DFT results

Task: estimate the PET-OMat-S (machine-learned potential) result for In2NSb (R3m).
Answer: volume per atom 24.7 Å3/atom

Q: What does PBEsol give for Zn2SeTe (P-4m2) (6 GPa)?
A: The volume per atom is 23.0 Å3/atom.

Task: estimate the PBEsol result for Sc3SnC (Pm-3m).
Answer: volume per atom 18.0 Å3/atom

Q: What does PBEsol give for NiCu3 (P-6m2)?
A: The volume per atom is 11.0 Å3/atom.

Measurements on unstrained ZnSe (F-43m) find a volume of 22.76 Å³/atom (diffraction).
Task: estimate the PBE result for zinc-blende ZnSe (F-43m) (+1% biaxial strain in the (111) plane).
Answer: volume per atom 24.0 Å3/atom

Task: estimate the LDA result for LaAgSb2 (P4/nmm) (4 GPa).
Answer: volume per atom 23.6 Å3/atom

Task: estimate the PET-MAD-S 1.6 (machine-learned potential) result for CsCl-type ScMg.
Answer: volume per atom 23.4 Å3/atom

Task: estimate the r²SCAN result for MgZnSe2 (R-3m).
Answer: volume per atom 19.6 Å3/atom

Q: What does PET-OMAD-S (machine-learned potential) give for CuMgPdSn (F-43m)?
A: The volume per atom is 16.0 Å3/atom.

In the lab, unstrained GaN (P63mc) shows a volume of 11.52 Å³/atom (diffraction).
Q: What does PET-OMAD-S (machine-learned potential) give for gallium nitride (biaxially strained by +1.5% in the (0001) plane)?
A: The volume per atom is 11.6 Å3/atom.

Experiment gives unstrained AlAs (F-43m) a volume of 22.67 Å³/atom (diffraction).
Q: What does PBEsol give for zinc-blende AlAs (F-43m) (+3% uniaxial strain along [110])?
A: The volume per atom is 23.2 Å3/atom.

In the lab, unstrained LaCu2 (P6/mmm) shows a volume of 20.76 Å³/atom (diffraction).
Q: What does LDA give for LaCu2 (P6/mmm) (+0.8% uniaxial strain along [0001])?
A: The volume per atom is 19.3 Å3/atom.